DFT results

Formula	Symmetry	Case	Theory	Remark	E_vac − E_F [eV]	lab value
(101) hafnium monosilicide surface	Pnma, orthorhombic	outer planes as cut: Si/Si/HfSi/Hf at depths of 0.0/0.8/1.2/2.3 Å, axes: 6.9 × 3.8 × 5.2 Å	optB88-vdW//rev-vdW-DF2	not checked against measurements	5.1	-
(001) rhodium silicide surface	Pnma, orthorhombic	outer planes as cut: Si/Si/Rh/Rh at depths of 0.0/0.7/1.7/2.3 Å, axes: 5.6 × 3.1 × 6.4 Å	rev-vdW-DF2	not checked against measurements	4.8	-
RuAl	Pm-3m	(301) surface, unreconstructed, vicinal to Al-ended (100), second lowest-energy edge termination in PBEsol at midway chemical potentials, whose least coordinated atom is Al with 8 neighbours, with 0.5 fewer Al atoms per period than the crystal and its terraces would have	DFT (PBEsol)	not checked against measurements	4.0	-
(210) nickel monoaluminide surface	Pm-3m, cubic	unreconstructed, vicinal to (110), lowest-energy edge termination in PBEsol at midway chemical potentials, whose least coordinated atom is Al with 8 neighbours, with 0.5 more Al atoms per period than the crystal and its terraces would have	RPBE on rescaled PBEsol geometries	not checked against measurements	4.2	NiAl (Pm-3m): work function 4.8 eV (single crystal, (110) face)
Rh2Si	Pnma	(111) surface, outer planes as cut: Rh/Rh/Si/Si at depths of 0.0/0.2/0.3/0.5 Å, axes: 5.5 × 3.9 × 7.4 Å	optB88-vdW//rev-vdW-DF2	not checked against measurements	5.0	-
Cu(100) with 25% of its top-layer atoms replaced by Co	-	-	r2SCAN+rVV10	the added element's arrangement is assumed	4.6	-
Co(10-10)	-	-	r2SCAN+rVV10	-	4.8	-
(11-24) titanium surface	P6_3/mmc, hexagonal	unreconstructed, vicinal to (0001)	DFT (PBEsol)	not checked against measurements	3.3	Ti (hcp, P63/mmc): work function 4.17 eV (298.15 K)
NiSi	Pnma	(011) surface, outer planes as cut: Ni2/Ni2/Si2/Si2 at depths of 0.0/0.4/1.1/2.1 Å, axes: 5.2 × 3.4 × 5.6 Å	r2SCAN+rVV10//rev-vdW-DF2	not checked against measurements	4.6	NiSi (Pnma): work function 4.82 eV
Mo(110) with Ge in a quarter of its top layer	-	-	RPBE	the added element's arrangement is assumed	4.3	-
Ir(111) with 25% of its top-layer atoms replaced by In	-	-	RPBE	the added element's arrangement is assumed	4.5	-
Ni2Si	Pnma	(100) surface, outer planes as cut: Ni/Si/Si/Ni at depths of 0.0/0.2/0.6/0.8 Å, axes: 5.0 × 3.7 × 7.0 Å	optB88-vdW//rev-vdW-DF2	not checked against measurements	4.8	Ni2Si (Pnma): work function 4.94 eV